DFT results

With hybrid DFT (HSE06), we obtain for orthorhombic Li2O6TiW [Pmm2] a calculated smallest direct gap of 3.203 eV. Calculations on B3 CTi with r2SCANh yield a calculated smallest direct gap of 1.144 eV. With DFT (r2SCAN), we obtain for AuAlSSe [Cc] (on the lattice of AgAlSSe) a calculated smallest direct gap of 2.578 eV. With HSEsol, we obtain for monoclinic CrMoO5S [Pm] (-1.5% (001) biaxial strain) a calculated smallest direct gap of 2.189 eV. Calculations on orthorhombic O6Si2Sn [C222] with DFT-PBEsol yield a calculated smallest direct gap of 3.100 eV. Calculations on hexagonal BeLa2Sb2Te [P-6m2] with rev-vdW-DF2 yield a calculated smallest direct gap of 0.786 eV. With BLYP, we obtain for gamma-CuBr [F-43m] a calculated smallest direct gap of 0.764 eV. In experiments on it, the band gap is 2.94 eV (cubic, 293 K). Calculations on BaMgF4 [Pmn21] with HSE06@PBE yield a calculated smallest direct gap of 7.918 eV. Measurements on BaMgF4 (Cmc21) find an optical gap of 9.5 eV (absorption onset from transmission and excitation spectra). With PBE0, we obtain for hexagonal Na3Sb a calculated smallest direct gap of 1.725 eV. In experiments on Na3Sb (P63/mmc), the band gap is 1.1 eV (hexagonal, Na3As type, n-type). Calculations on monoclinic AlIn4N5 [C2/m] with DFT (LDA) yield a calculated smallest direct gap of 0.691 eV. With DFT (r2SCAN), we obtain for monoclinic SSeSn4Te2 [Pm] (+0.8% (001) biaxial strain) a calculated smallest direct gap of 1.044 eV. Calculations on NaYGe2O6 [P4/mmm] (at 8 GPa) with HSE06@PBE yield a calculated smallest direct gap of 4.152 eV.